Calculated properties

TmNiC₂ [Amm2]
functional: r2SCAN
crystal density: 9.03 g/cm³
decomposition energy (negative if stable): -70 meV atom⁻¹
N(EF): 0.23 per eV per atom

nickel orthotellurate [R3], neutral point defect V_O, O-rich growth conditions
functional: r2SCAN
defect formation energy: 2.93 eV

Ca3Ir [Pnma], (031) surface
functional: r2SCAN
work function φ: 2.96 eV

KLaCr₂O₈ [P2₁/c]
functional: HSE06
formation enthalpy: -2.12 eV per atom

double perovskite Ca₂FeIrO₆, neutral point defect V_O
functional: r2SCAN
change in net spin moment caused by a single vacancy: 0.05 μB

Mo₂Cr₃C₂ [C2/m], neutral point defect V_C
functional: r2SCAN
change in net spin moment caused by a single vacancy: -2.14 μB

β-silicon nitride [P6₃/m], point defect P_Si
functional: r²SCAN, against HSE06's band edges
donor level below the CBM: 1.72 eV
EA − EV: 4.05 eV
depth of the deepest CTL from the closest band edge: 1.72 eV

famatinite-type Cu₃AsSe₄, (111)-oriented surface
functional: r2SCAN
surface energy σ: 0.33 J/m2

ordered Cd₀.₈Zn₀.₂Se [I4̄]
functional: DD-r²SCANH with spin-orbit coupling
DD-r2SCANH minimum direct gap minus fundamental gap: 0.00 eV

Bi₁₆Sc₁₅NbO₄₈ [P1]
functional: r2SCAN
crystal density: 7.33 g/cm³
decomposition energy (negative if stable): 63 meV atom⁻¹
E_coh: 5.49 eV per atom

SrLa₂SnO₆ [R3̄]
functional: a calculation of Ce³⁺'s light (r²SCAN+U ΔSCF and a learned potential's force constants)
remark: in a strongly distorted host
spectral width of each of the two Ce³⁺ luminescence bands at T = 300 K: 487 meV

Hf₂MoC₃ [P3̄m1], dilute Y solute
functional: r2SCAN
Y solution enthalpy: -0.55 eV
enthalpy of dissolution per Y atom at saturation: 0.69 eV
change in supercell volume due to one Y atom: 5.9 Å3

ordered BaZr₀.₂₅Ti₀.₇₅O₃ [R3m]
functional: HSE06
crystal density: 6.05 g/cm³

HoAu3(NO2)4(NO3)16 [P-1]
functional: HSE06+D3
formation enthalpy: -0.27 eV per atom

Mg2NbN3 [C2/m]
functional: HSE06
calculated Eg (direct): 2.16 eV
calculated Eg^SOC: 1.76 eV

Na2Mg2O3 [P21/c]
functional: r2SCAN
crystal density: 2.63 g/cm³
decomposition energy (negative if stable): 45 meV atom⁻¹
E_coh: 4.25 eV per atom